Simulation summary

Calculations on the radium gold arsenide Ra₂AuAs (Fm-3m, No. 225) with r2SCAN+rVV10 yield an atomic volume of 33.5 Å³ per atom.
With HSE06+D3, we obtain for InGeSe (R-3m, No. 166) an atomic volume of 26.3 Å³ per atom.
With HSE06, we obtain for the magnesium tin sulfide Mg₆SnS₈ (Fm-3m, No. 225) an atomic volume of 18.9 Å³ per atom.
With r2SCAN, we obtain for ZrNbBeB3 (P3m1) an atomic volume of 10.2 Å³ per atom.
With r2SCAN+U, we obtain for BaMn3O4 (Pmmm) an atomic volume of 13.3 Å³ per atom.
With r2SCAN, we obtain for the silver zinc selenide AgZnSe₂ (P-4m2, No. 115) an atomic volume of 24.1 Å³ per atom.
Calculations on MnP-type NiSi with r2SCAN yield an atomic volume of 11.9 Å³ per atom. In the lab, NiSi (Pnma) shows a volume of 12.09 Å³/atom (diffraction).
With r2SCAN, we obtain for MgHf₃CN₃ (Pm-3m, No. 221) an atomic volume of 11.5 Å³ per atom.
With HSE06, we obtain for GaIrTeO₆ (P4₂nm, No. 102) an atomic volume of 10.7 Å³ per atom.
With r2SCAN, we obtain for the iridium aluminum germanide IrAlGe (F-43m, No. 216) an atomic volume of 16.7 Å³ per atom.
Calculations on the gallium aluminum selenide Ga₃Al₇Se₁₅ (Cm, No. 8) with r2SCAN yield an atomic volume of 43.5 Å³ per atom.
With r2SCAN+rVV10, we obtain for the gallium selenide Ga₂Se₅ (C2, No. 5) an atomic volume of 25.2 Å³ per atom.
With r2SCAN, we obtain for Y2S3 (P-4m2) an atomic volume of 22.4 Å³ per atom. As measured, Y2S3 (P21/m) has a volume of 23.57 Å³/atom (293 K, diffraction).
With r2SCAN, we obtain for Sc3AlB (Pm-3m) an atomic volume of 20.1 Å³ per atom.
Calculations on the magnesium iridium boride MgIrB (P6₂22, No. 180) with r2SCAN yield an atomic volume of 12.6 Å³ per atom.
With HSE06, we obtain for 2H-WTe2 (P63/mmc) an atomic volume of 27.2 Å³ per atom.
Calculations on Cs₃KNa₂Y₂(O₂)F₁₀ (Immm, No. 71) with r2SCAN+rVV10 yield an atomic volume of 18.0 Å³ per atom.
Calculations on the hafnium tantalum carbide HfTa₃C₄ (P-3m1, No. 164) with r2SCAN yield an atomic volume of 11.4 Å³ per atom.
Calculations on the cesium thallium cadmium telluride CsTlCdTe₃ (Cc, No. 9) with r2SCAN+rVV10 yield an atomic volume of 40.8 Å³ per atom.
With r2SCAN+rVV10, we obtain for RbInAs4 (C2) an atomic volume of 30.7 Å³ per atom.
With r2SCAN+U, we obtain for the iridium vanadium oxide IrV₃O₈ (Pmmm, No. 47) an atomic volume of 10.1 Å³ per atom.
With r2SCAN, we obtain for the Ca-Ir compound CaIr₅ (P6/mmm, No. 191) an atomic volume of 17.3 Å³ per atom.
With r2SCAN+U, we obtain for the vanadium oxide V₂O₅ (C2/m, No. 12) an atomic volume of 12.8 Å³ per atom. As measured, V2O5 (C2/m) has a volume of 12.42 Å³/atom (diffraction).
With r2SCAN, we obtain for the rubidium barium bismuth oxide Rb₆BaBi₇O₂₁ (R-3, No. 148) an atomic volume of 15.3 Å³ per atom.
With r2SCAN, we obtain for Ba₃Ti₃O₆(BO₃)₂ (P31m, No. 157) an atomic volume of 12.9 Å³ per atom. When Ba3Ti3O6(BO3)2 (P-62m) is measured, the volume is 13.03 Å³/atom (diffraction).
Calculations on the protactinium telluride PaTe₅ (Cmcm, No. 63) with rev-vdW-DF2 yield an atomic volume of 36.2 Å³ per atom.
Calculations on Sr2Tl (P-62m) with r2SCAN yield an atomic volume of 40.3 Å³ per atom.
Calculations on Th₄As₅S₃ (P4mm, No. 99) with r2SCAN+rVV10 yield an atomic volume of 22.8 Å³ per atom.
Calculations on the praseodymium iron aluminum nitride Pr₂FeAlN₄ (P2₁/m, No. 11) with r2SCAN yield an atomic volume of 13.5 Å³ per atom.
With r2SCAN+rVV10, we obtain for NdTe (Fm-3m) an atomic volume of 31.7 Å³ per atom. Measurements on it find a volume of 30.69 Å³/atom (diffraction).
With r2SCAN, we obtain for HfTa2Bi (Cmcm) an atomic volume of 20.8 Å³ per atom.
Calculations on the Sc-Ga-Al compound Sc₂GaAl (Fm-3m, No. 225) with r2SCAN+rVV10 yield an atomic volume of 18.8 Å³ per atom.